Simulation summary

Cu1 Ru1 Sc1 Sn1 (F4̄3m, cubic), at the lattice parameters of ScCoCuSn by r2SCAN → bulk modulus B_0 193 GPa
Co3 Ir1 Ru3 (R3m, rhombohedral) by MACE-MPA-0 (machine-learned potential) → bulk modulus B_0 269 GPa
Rb3K2LiSb2 (R-3m) by PBEsol → bulk modulus B_0 13 GPa
Al4 As1 In1 P4 (I4̄, tetragonal), at the lattice parameters of GaAl₄P₄As by MACE-MPA-0 (machine-learned potential) → bulk modulus B_0 107 GPa
Bi1 P1 Sc2 (P6₃/mmc, hexagonal) by PBEsol → bulk modulus B_0 82 GPa
Au9 Mn1 Pt2 (P4/mmm, tetragonal) by PET-OMat-S (machine-learned potential) → bulk modulus B_0 147 GPa
H6 Ir1 Li2 Na1 (P3̄m1, trigonal) by PBEsol → bulk modulus B_0 25 GPa
Co1 Pd1 Rh6 (P4/mmm, tetragonal) by PET-OMat-S (machine-learned potential) → bulk modulus B_0 214 GPa
Cd1 Hg1 Se3 Zn1 (Imm2, orthorhombic) by PET-OMAD-S (machine-learned potential) → bulk modulus B_0 54 GPa
Ir5 Mo1 V4 (P4/mmm, tetragonal) by MACE-MPA-0 (machine-learned potential) → bulk modulus B_0 269 GPa
N8 Sn1 Zr5 (F4̄3m, cubic) by PET-OMAD-S (machine-learned potential) → bulk modulus B_0 199 GPa
CsCl-type TiCo by PBEsol → bulk modulus B_0 178 GPa [experiment: bulk modulus 154 GPa]
Ti3AlN2 (P63/mmc) by r2SCAN → bulk modulus B_0 193 GPa
Ag3 Pt2 (I4/mmm, tetragonal) by EAM (force field) → bulk modulus B_0 150 GPa
Nb3 Pt2 Ti3 (Pmm2, orthorhombic) by PBEsol → bulk modulus B_0 202 GPa
Cd5 Se3 Te4 Zn2 (R3m, rhombohedral) by Stillinger-Weber (force field) → bulk modulus B_0 50 GPa
Sb1 Sr1 Zr1 (I4/mmm, tetragonal) by SevenNet-l3i5 (machine-learned potential) → bulk modulus B_0 42 GPa
PtZn3 (I4/mmm) by vdW-DF-cx → bulk modulus B_0 157 GPa
C1 Mo2 Sn1 (R3m, rhombohedral) by PET-OMAD-S (machine-learned potential) → bulk modulus B_0 169 GPa
AgSnBi2Te4 (P2/m) by PET-MAD-S 1.6 (machine-learned potential) → bulk modulus B_0 44 GPa
Ag1 Mo3 (Pm3̄n, cubic) by PET-OMAD-S (machine-learned potential) → bulk modulus B_0 238 GPa
Mo1 Ta7 (R3̄m, rhombohedral) by EAM (force field) → bulk modulus B_0 200 GPa
Au5 Sb1 Sn1 (P4/mmm, tetragonal) by SevenNet-0 (machine-learned potential) → bulk modulus B_0 86 GPa
Cd1 Mg7 S5 Se3 (P3m1, trigonal) by SevenNet-0 (machine-learned potential) → bulk modulus B_0 50 GPa